ZrAu2 (I4/mmm, tetragonal) by DFT-PBE → volume per atom 19 A^3/atom
HfSi2O6 (C222, orthorhombic) by DFT (LDA) → ρ 3.662 g/cm^3, mean nearest-neighbour (NN) spacing 1.648 Å, lattice parameter along the a axis 5.154 Å, lattice parameter b 9.771 Å, cell length c 5.955 Å, average Hf-site bond length (4 nearest neighbors) 1.917 Å
HfZrTi2O8 (C222, orthorhombic), uniaxial strain ε = -1.6% along [001] by DFT-PBE (remark: doubtful) → hole eff. mass (directional harmonic avg.) 2.755 m_e
SnGeSb4Te8, nanosheet, biaxial strain ε∥ = +4% by SCAN → electron affinity χ 4.8 eV
LaLuO3 (P3m1, trigonal), -1% (0001) biaxial strain by DFT-PBEsol (remark: without LO-TO splitting) → top zone-centre optical mode 514 cm⁻¹
bcc Co by DFT-r2SCAN → net magnetic moment μ 2.0 μ_B/atom [experiment: saturation moment per atom = 1.41 μB (bcc)]
gamma-TiCu (P4/nmm) by DFT-PBEsol → ΔEf -0.2 eV atom⁻¹ [experiment: formation enthalpy = -22.25 kJ/mol, or -0.1153 eV/atom (calorimetry)]
CsRbTeI6 (F-43m, cubic) by DFT (LDA) → volume per atom 41 A^3/atom
Cu2CdSnO4 (P-3m1) by DFT-PBEsol → lattice parameter along the a axis 3.411 Å, cell length c 11.49 Å, ρ 6.056 g/cm^3, mean nearest-neighbour (NN) spacing 1.900 Å, shortest center-to-vertex distance in the Cu coordination polyhedron 1.753 Å, longest Cu bond length in the first coordination shell 1.851 Å
CuAlO2 (P4mm, tetragonal) by MACE-MPA-0 (machine-learned potential) → lowest optical phonon frequency at Γ (imaginary shown as negative) -262.7 cm⁻¹
VO2 (I4/mmm, tetragonal) by DFT-PBEsol → ρ 1.986 g/cm^3, mean nearest-neighbour (NN) spacing 1.761 Å, lattice parameter along the a axis 9.799 Å, cell length c 5.779 Å, average V-site bond length (4 nearest neighbors) 1.762 Å [experiment: VO2 (P21/c): density = 4.65 g/cm³ (specific gravity)]
CeZn5 (P6/mmm, hexagonal), +2.4% (11-20) biaxial strain by DFT-PBE (remark: doubtful: the pseudopotential, basis or grid may have caused an error) → density of states within about 0.2 eV of the Fermi energy 0.358 states/eV per atom, spin polarization P close to the Fermi level 5.35 %, largest on-site spin moment 1.017 Bohr magnetons
orthorhombic tridymite (SiO2) (C222_1, orthorhombic), uniaxial strain ε = +1.5% along [010] by DFT-PBEsol (remark: doubtful) → cell length c 8.295 Å, ⟨ε⊥⟩ -0.084 % [experiment: SiO2 (C2221): a = 5.034, b = 8.755, c = 8.212 Å (diffraction, on the paper's own axes)]
Ti2ZrSnO8 (I-4, tetragonal), uniaxial strain ε = -1.2% along [001] by DFT-PBEsol → lattice parameter along the a axis 4.942 Å, cell length c 10.39 Å, ρ 5.675 g/cm^3, mean nearest-neighbour (NN) spacing 1.896 Å, shortest center-to-vertex distance in the Ti coordination polyhedron 1.846 Å, longest Ti bond length in the first coordination shell 1.860 Å
Al2SeS, nanosheet, using the Ga2SeS cell parameters by WC → computed Eg 2.0 eV
PtSi (Pm-3m, cubic) by PET-OMAD-S (machine-learned potential) → ΔEf -0.3 eV atom⁻¹ [experiment: PtSi (Pnma): formation enthalpy = -120 kJ/mol (298.15 K)]
MnCo2NiAl4 (Pmmm, orthorhombic), Pmmm ordered phase by DFT-PBE → net magnetic moment μ 0.1 μ_B/atom
GeSi2O6 (C222, orthorhombic) by DFT-PBE → computed Eg 4.3 eV
SnZrSe4 (P-3m1, trigonal) by PBE+D3(BJ) → volume per atom 25 A^3/atom
InGaPSb (P3m1, trigonal), +0.5% (0001) biaxial strain by r2SCAN+D3(BJ) → elastic strain energy 0.555 meV/atom, avg. in-plane stress (+ = tension) 0.716 GPa
Zn4Te3Se (P-43m, cubic) by DFT (LDA) → volume per atom 26 A^3/atom
NaAsTe2 (P4/mbm, tetragonal) by PET-OMat-S (machine-learned potential) → volume per atom 29 A^3/atom
MgCdGe2O6 (R3, rhombohedral), P = 6 GPa by DFT-PBEsol → computed minimum vertical band gap 2.830 eV
TlMnF3 (Pm-3m) by r2SCANh → largest on-site spin moment 4.611 Bohr magnetons [experiment: ordered moment = 4.9 μB (cubic perovskite, for Mn, 4.2 K, neutron diffraction)]
MnCo2O4 (I4_1/amd, tetragonal) by DFT (LDA) (remark: doubtful) → computed Eg 0.4 eV
perovskite SrVO3, -1% (110) biaxial strain by DFT (LDA) (remark: doubtful) → net magnetic moment μ 0.0 μ_B/atom
ScRuB (P-62m) by DFT-r2SCAN → density of states within about 0.2 eV of the Fermi energy 0.734 states/eV per atom
In3GaTeSe3 (Cm), +2% uniaxial strain along [001], other dimensions held by PBE+D3(BJ) → mean nearest-neighbour (NN) spacing 2.635 Å, shortest center-to-vertex distance in the Ga coordination polyhedron 2.541 Å, longest Ga bond length in the first coordination shell 2.684 Å
β-CuBr (P63mc) by AM05 → lowest optical phonon frequency at Γ (imaginary shown as negative) 34.28 cm⁻¹
HfZrO4 (P-4m2, tetragonal), -1.5% (100) biaxial strain by DFT-PBEsol → volume per atom 11 A^3/atom
Al3NPAs (P3m1, trigonal) by DFT-PBE (remark: without LO-TO splitting) → top zone-centre optical mode 652 cm⁻¹
K5Sr2Bi3 (I4/mmm, tetragonal) by DFT-r2SCAN → volume per atom 44 A^3/atom